Compound; Space group; Case; lab value; Functional; Remark; Result
LiPVO4F; P-1; -; -; HSE12s; -; "calculated widest gap near the Fermi level 4.235 eV; calculated gap between filled and empty levels 4.235 eV"
Mo2S3Te; No. 164; -; -; r2SCAN0; -; "calculated widest gap near the Fermi level 1.390 eV; calculated gap between filled and empty levels 1.390 eV"
Li2H6PtO6; No. 147; -; -; rev-vdW-DF2; -; "calculated widest gap near the Fermi level 2.498 eV; calculated gap between filled and empty levels 2.498 eV"
TeSe2; -; two-dimensional (2D) nanosheet; -; SG4; -; "calculated widest gap near the Fermi level 0.455 eV; calculated gap between filled and empty levels 0.455 eV"
HfCl2Br2; No. 13; Se replacing Br (Se_Br), on 1 of 12 sublattice sites; -; HSE06+D3(BJ); -; "calculated widest gap near the Fermi level 1.797 eV; calculated gap between filled and empty levels 1.689 eV; net spin moment of the cell 1 μB; largest spin moment on one atom 0.527 μB"
NaAlP2Se6; -; sheet; -; GW (G0W0@r2SCAN); -; "calculated widest gap near the Fermi level 4.113 eV; calculated gap between filled and empty levels 4.113 eV"
wurtzite InAs; P63mc; Ta substituting for In, 1 in 18; InAs (wurtzite, P63mc): band gap 0.48 eV (nanostructure, 10 K, polarized photocurrent spectroscopy); HSE06 hybrid DFT; doubtful: the moment doesn't fit the electron count, so bands are partly filled on this k-mesh; "calculated widest gap near the Fermi level 0.467 eV; calculated gap between filled and empty levels 0.000 eV; net spin moment of the cell 1.75 μB; largest spin moment on one atom 1.081 μB"
ilmenite cadmium metastannate; -; Rh replacing Sn (Rh_Sn), on 1 of 8 sublattice sites; undoped CdSnO3 (ilmenite, R-3): band gap 3.07 eV; DFT (PBEsol); -; "calculated widest gap near the Fermi level 0.768 eV; calculated gap between filled and empty levels 0.000 eV"
GaIn5As3Sb3; No. 8; -; -; HSE06 hybrid DFT; -; "calculated widest gap near the Fermi level 0.208 eV; calculated gap between filled and empty levels 0.208 eV"
YBa2B2O6Cl; No. 11; Sr replacing Y (Sr_Y), on 1 of 4 sublattice sites; -; HSE06 hybrid DFT; -; "calculated widest gap near the Fermi level 5.311 eV; calculated gap between filled and empty levels 0.230 eV; net spin moment of the cell 1 μB; largest spin moment on one atom 0.105 μB"
SnGe3Si2N8; No. 12; -; -; AM05; -; "calculated widest gap near the Fermi level 1.639 eV; calculated gap between filled and empty levels 1.639 eV"
HgCd2MgTe4; No. 121; neutral Hg on the Mg site (Hg_Mg), 40-atom simulation cell; -; r2SCAN+D3(BJ); -; "calculated widest gap near the Fermi level 1.041 eV; calculated gap between filled and empty levels 1.041 eV"
HgCd2Se3; No. 146; Mg replacing Cd (Mg_Cd) (site 2 of 2), on 1 of 8 sublattice sites; -; HSE06 hybrid DFT; -; "calculated widest gap near the Fermi level 1.055 eV; calculated gap between filled and empty levels 1.055 eV"
SiGe5N8; Pm; -; -; HSE06 hybrid DFT; -; "calculated widest gap near the Fermi level 4.129 eV; calculated gap between filled and empty levels 4.129 eV"
Zn4Hg3S7; No. 119; Te replacing S (Te_S) (site 2 of 4), on 1 of 14 sublattice sites; -; HSEsol+SOC; -; "calculated widest gap near the Fermi level 1.244 eV; calculated gap between filled and empty levels 1.244 eV"
TiSi5C6; R3; Nb substituting for Ti, 1 in 4; -; DFT-LDA; -; "calculated widest gap near the Fermi level 1.262 eV; calculated gap between filled and empty levels 0.000 eV"
Ga8PAs6Sb; No. 6; neutral missing Ga atom (v_Ga) (site 3 of 8), 32-atom simulation cell; -; HSE06 hybrid DFT; -; "calculated widest gap near the Fermi level 0.791 eV; calculated gap between filled and empty levels 0.000 eV"
PtSn3S5Se3; No. 6; -; -; rSCAN; -; "calculated widest gap near the Fermi level 0.996 eV; calculated gap between filled and empty levels 0.996 eV"
chalcopyrite cadmium germanium arsenide; -; Cu replacing Cd (Cu_Cd), dopant: Cu, 12.5%; undoped CdGeAs2 (I-42d): band gap 0.57 eV; WC; -; "calculated widest gap near the Fermi level 0.211 eV; calculated gap between filled and empty levels 0.000 eV"
CdSbP; No. 5; -; -; HSE06 hybrid DFT; -; "calculated widest gap near the Fermi level 0.786 eV; calculated gap between filled and empty levels 0.786 eV"
Ga6N5P; No. 146; -; -; HSE06 hybrid DFT; -; "calculated widest gap near the Fermi level 2.301 eV; calculated gap between filled and empty levels 2.301 eV"
CuLi4NBr2; No. 71; Te replacing Br (Te_Br), on 1 of 10 sublattice sites; -; r2SCAN+D3(BJ); -; "calculated widest gap near the Fermi level 1.562 eV; calculated gap between filled and empty levels 0.000 eV"
Sn2Ge3Te5; No. 8; neutral Cu in an interstitial position (Cu_i), 40-atom simulation cell; -; HSE06 hybrid DFT; -; "calculated widest gap near the Fermi level 0.506 eV; calculated gap between filled and empty levels 0.000 eV"
WZnMg2O6; No. 146; Au replacing Mg (Au_Mg) (site 2 of 2), on 1 of 8 sublattice sites; -; DD-r2SCANH; -; "calculated widest gap near the Fermi level 1.894 eV; calculated gap between filled and empty levels 0.000 eV; net spin moment of the cell 1 μB; largest spin moment on one atom 0.569 μB"